Calculated properties

| compound | symmetry | system | method | remark | result | experiment |
|---|---|---|---|---|---|---|
| ordered Mo0.5W0.5O3 | P4mm, #99 | under biaxial strain of -1.2% in the (110) plane | PBEsol | doubtful: the cells may differ in a second way, such as a distortion that only some of them made, so their differences needn't come from the stated change | calculated smallest valence-to-conduction band gap at the same k-point 0.323 eV | - |
| InLi3 | Pm-3m, #221 | - | PBE | - | theoretical density 2.962 g/cc; mean nearest-neighbor separation 2.996 Å; a-axis lattice constant 4.236 Å; mean Li-site bond distance (CN = 12) 2.996 Å | - |
| Ag2CdGeSe4 | P1, #1 | - | PET-OMat-S (machine-learned potential) | - | G_VRH 14.26 GPa; VRH-averaged elastic modulus E 38.75 GPa; highest zone-center phonon frequency of the computed cell 260.4 1/cm; total-energy difference E − E(ordered I-4) 9.126 meV/atom | - |
| MgAl2CGe | P3m1 | -2.4% uniaxial strain along [0001] | r2SCAN | - | DOS within ~0.2 eV of EF 0.097 states/eV per atom; E(ε) − E(0) 3.728 meV/atom; uniaxial normal stress (compression negative) -3.263 GPa | - |
| TiSn2S6 | P-3m1 | +2.4% biaxial strain in the (0001) plane | PBE+D3(BJ) | doubtful | hole conductivity effective mass (directional harmonic mean) 0.831 mₑ | - |
| Sr2TiFeO6 | Fm-3m | on the lattice of Sr2HfFeO6 | r2SCAN | doubtful | magnetic moment 0.40 μB/atom | - |
| C2CrMo | R-3m, #166 | - | LDA | doubtful: it includes the strain energy of another functional's geometry | formation energy 0.12 eV/atom | - |
| Cs2NaInCl6 | Fm-3m | +1.6% biaxial strain in the (001) plane, other dimensions held | optB88-vdW | - | average electron effective mass 0.45 mₑ | - |
| double perovskite Ca2NiO6Os | - | - | PBE+U | - | formation energy -2.27 eV/atom | - |
| Ag | Im-3m | - | GFN1-xTB (tight binding) | - | V/N 19.1 Å³ per atom | Ag (Fm-3m): volume = 16.87 Å³/atom (diffraction) |
| WC-type tungsten mononitride | - | at 16 gigapascals | PBEsol | without LO-TO splitting | highest phonon wavenumber at q = 0 (without LO–TO splitting) 534 1/cm | - |
| Ge5S2Se3 | R-3m | - | PET-OMat-S (machine-learned potential) | - | G_VRH 32.84 GPa; VRH-averaged elastic modulus E 82.35 GPa; single-crystal elastic constant C11 97.95 GPa; single-crystal elastic constant C12 31.13 GPa; single-crystal elastic constant C13 40.58 GPa; single-crystal elastic constant C33 81.42 GPa | - |